First-principles data

Q: What does rigid-ion Morse (force field) give for titanium(IV) oxide (TiO2) (P3_121, no. 152)?
A: The average volume per atom is 19.2 A^3/atom.
As measured, TiO2 (P42/mnm) has a volume of 10.39 Å³/atom (diffraction).

Task: estimate the MACE-MPA-0 (machine-learned potential) result for MgIr2O4 (Fd-3m) (remark: without LO-TO splitting).
Answer: highest-frequency Γ mode without LO–TO splitting 508 1/cm

Q: What does PBE give for a two-dimensional (2D) nanosheet of SnMgO2 (uniaxial Δa/a0 = +3%, with a the shortest lattice vector) (remark: doubtful)?
A: The electron affinity is 1.30 eV.

Q: What does PBE+D3(BJ) give for zirconium(IV) selenide (ZrSe2) (P-3m1, no. 164)?
A: The lowest zone-center optical phonon frequency (negative if imaginary) is 103.3 1/cm.

Q: What does PBEsol give for SnSi2CGe2 (Imm2) (+1.5% shear strain between [001] and [100])?
A: The theoretical VBM–CBM gap is 0.00 eV.

Q: What does PET-OMAD-S (machine-learned potential) give for Mo6SbS8 (R-3, no. 148)?
A: The enthalpy of formation is -0.70 eV per atom.

Q: What does PBEsol give for zinc-blende gallium bismide (F-43m, no. 216) (remark: doubtful)?
A: The DOS near EF (about ±0.2 eV) is 0.113 states/eV per atom.

Q: What does HSE06@PBE give for tungstia (WO3) (Pm-3m, no. 221) (+0.8% (111) biaxial strain)?
A: The theoretical minimum direct band gap is 3.142 eV.
Experiment gives unstrained WO3 (P21/c) a smallest direct gap of 3.5 eV (direct optical gap, photoelectrochemical).

Task: estimate the PBEsol result for Ta2WMo2 (I4mm) (-1.5% biaxial strain in the (001) plane).
Answer: cell parameter a 3.131 Å, lattice constant c 16.17 Å, theoretical density 15.45 g cm⁻³, mean NN distance 2.715 Å, shortest bond length from W to its first coordination sphere 2.686 Å and distance from tungsten to the furthest atom in its first coordination sphere 3.289 Å

Q: What does PBEsol give for ordered LiGa0.5Al0.5Ge (R3m, no. 160)?
A: The lowest zone-center optical phonon frequency (negative if imaginary) is 73.58 1/cm.

Task: estimate the r2SCAN result for GdPd3 (Pm-3m) (remark: doubtful).
Answer: DOS near EF (about ±0.2 eV) 0.336 states/eV per atom and spin polarisation in the vicinity of the Fermi level -1.50 %

Q: What does PET-MAD-S 1.6 (machine-learned potential) give for MoP (P-6m2) (at 10 GPa)?
A: The average volume per atom is 13.8 A^3/atom.
Experiment gives MoP (P-6m2) at ambient pressure a volume of 14.35 Å³/atom (diffraction).

Task: estimate the GFN1-xTB (tight binding) result for ordered Ge0.25Si0.75 (P-4m2, no. 115) (-1.5% (100) biaxial strain).
Answer: lowest zone-center optical phonon frequency (negative if imaginary) 93.24 1/cm

Q: What does PBE give for BaPb2Zr3O9 (Amm2)?
A: The average volume per atom is 15.2 A^3/atom.

Q: What does PET-OMat-S (machine-learned potential) give for CoNi4Si10 (Immm) (+2% biaxial strain in the (010) plane)?
A: The average volume per atom is 13.3 A^3/atom.

Q: What does PBEsol give for Ru3Co6Ag5 (P3m1)?
A: The average volume per atom is 13.3 A^3/atom.